r2SCAN predicts that Al3Ag8 in C2/m has a unit-cell parameter a of 9.203 Å, a b of 3.893 Å, a c lattice constant of 10.57 Å, a ρ of 8.597 g cm⁻³, an average nearest-neighbor distance of 2.803 Å and a lattice parameter β (conventional cell) of 105.7 deg.

r2SCAN+rVV10 gives Sb at the Sn position (Sb_Sn) (site 2 of 3) in PtSn3S3Se5 in P3m1 (1 in 9) a unit-cell parameter a of 3.739 Å, a c lattice constant of 23.70 Å, a mean dopant-site bond length (CN = 6) of 2.697 Å and an atomic volume change ΔΩ/Ω0 of 0.423 %.

PBEsol predicts that Cu at the Ag position (Cu_Ag) (4-fold site) in Ag5CaF8 in I-4 (1 in 10) has a unit-cell parameter a of 6.836 Å, a c lattice constant of 8.010 Å, a mean dopant-site bond length (CN = 4) of 1.910 Å and an atomic volume change ΔΩ/Ω0 of -4.776 %.

PBEsol gives n = 2 Ruddlesden–Popper Ti2Sr3O7 a unit-cell parameter a of 3.886 Å and a c lattice constant of 20.21 Å. Experimentally, Ti2Sr3O7 (I4/mmm) has a = 3.9 Å (Ruddlesden-Popper n=2).

HSE06 gives HgZn3S2Se2 in Pmm2 a unit-cell parameter a of 3.995 Å, a b of 4.016 Å, a c lattice constant of 11.43 Å, a ρ of 5.602 g cm⁻³, an average nearest-neighbor distance of 2.428 Å and an average nearest-neighbor distance around Hg (CN = 4) of 2.595 Å.

r2SCAN gives MnIn2TeO8 in Cmmm a unit-cell parameter a of 6.568 Å, a b of 6.905 Å, a c lattice constant of 6.194 Å, a ρ of 6.386 g cm⁻³, an average nearest-neighbor distance of 1.936 Å and a shortest interatomic distance of 1.845 Å.

r2SCAN gives Al2Ga5As5Sb2 in Cm a unit-cell parameter a of 7.119 Å, a b of 4.110 Å and a c lattice constant of 23.63 Å.

r2SCAN gives Ga substituting for Ni in L12 Ni3Sn in Pm-3m (1 in 24) a unit-cell parameter a of 3.703 Å, a mean dopant-site bond length (CN = 12) of 2.632 Å and an atomic volume change ΔΩ/Ω0 of 1.196 %.

PBEsol predicts that Ni at the Co position (Ni_Co) in Co2VNb in P4/mmm (1 in 16) has a unit-cell parameter a of 2.781 Å, a c lattice constant of 6.499 Å, a mean dopant-site bond length (CN = 4) of 2.448 Å and an atomic volume change ΔΩ/Ω0 of 0.231 %.

r2SCAN gives As substituting for Ge in TaNbGe in Pnma (1 in 8) a unit-cell parameter a of 6.798 Å, a b of 3.545 Å, a c lattice constant of 8.470 Å, a mean dopant-site bond length (CN = 9) of 2.712 Å and an atomic volume change ΔΩ/Ω0 of -0.060 %.

r2SCAN gives Zn4Pt2La in P42/mnm a unit-cell parameter a of 7.623 Å and a c lattice constant of 4.234 Å.

r2SCAN gives ordered Cd0.2Zn0.8S in Cm a unit-cell parameter a of 12.86 Å, a b of 3.863 Å and a c lattice constant of 9.513 Å.

PBEsol gives a thin (0001)-oriented layer of RuV2 (about 13 Å thick ({111} on the underlying cubic axes)) a unit-cell parameter a of 4.113 Å, an average nearest-neighbor distance of 2.493 Å and a thickness d from the bottommost to the topmost atom of 11.99 Å.

PBEsol gives a (11-20) film of La6Co2Pd (about 14 Å thick ({10-10} on the underlying hexagonal axes)) a unit-cell parameter a of 6.468 Å, a b of 12.06 Å, an average nearest-neighbor distance of 2.649 Å and a thickness d from the bottommost to the topmost atom of 12.30 Å.

r2SCAN gives AuSn4Sb2 in C2/m a unit-cell parameter a of 12.89 Å, a b of 4.260 Å, a c lattice constant of 7.930 Å, a ρ of 7.419 g cm⁻³, an average nearest-neighbor distance of 2.800 Å and a lattice parameter β (conventional cell) of 109.8 deg.

r2SCAN gives Ag substituting for Zn (site 5 of 5) in CdZn5S2Se4 in P1 (1 in 10) a unit-cell parameter a of 4.023 Å, a b of 6.938 Å, a c lattice constant of 10.56 Å, a mean dopant-site bond length (CN = 4) of 2.553 Å and an atomic volume change ΔΩ/Ω0 of 1.074 %.

PBEsol gives P at the C position (P_C) in RbCN4HO in P-1 (1 in 6) a unit-cell parameter a of 4.874 Å, a b of 6.988 Å, a c lattice constant of 7.812 Å, a mean dopant-site bond length (CN = 3) of 1.638 Å and an atomic volume change ΔΩ/Ω0 of 2.230 %.

r2SCAN gives IrLiNa2Cl6 in R3 a unit-cell parameter a of 6.448 Å and a c lattice constant of 19.74 Å.

r2SCAN predicts that Al3CuAg4 in P2/m has a unit-cell parameter a of 4.871 Å, a b of 2.860 Å, a c lattice constant of 9.048 Å, a ρ of 7.590 g cm⁻³, an average nearest-neighbor distance of 2.740 Å and a lattice parameter β (conventional cell) of 90.97 deg.

r2SCAN predicts that MgPtAgGa in F-43m has a unit-cell parameter a of 6.326 Å.

r2SCAN predicts that Ni at the Fe position (Ni_Fe) in ZnAuFe in P4/nmm (1 in 8) has a unit-cell parameter a of 3.031 Å, a c lattice constant of 9.338 Å, a mean dopant-site bond length (CN = 9) of 2.516 Å and an atomic volume change ΔΩ/Ω0 of -0.845 %.

HSE06 predicts that ordered Cd0.5Zn0.5Te in P-4m2 has a unit-cell parameter a of 4.497 Å and a c lattice constant of 12.71 Å.

PBEsol predicts that LiBaSb in P63/mmc has a unit-cell parameter a of 4.877 Å and a c lattice constant of 8.944 Å. In experiments on it, a = 4.898, c = 9.014 Å (293 K, diffraction).

r2SCAN predicts that Ba3As2O8 in R-3m has a unit-cell parameter a of 5.789 Å and a c lattice constant of 21.29 Å. Experiment gives it a = 5.753, c = 21.18 Å (trigonal).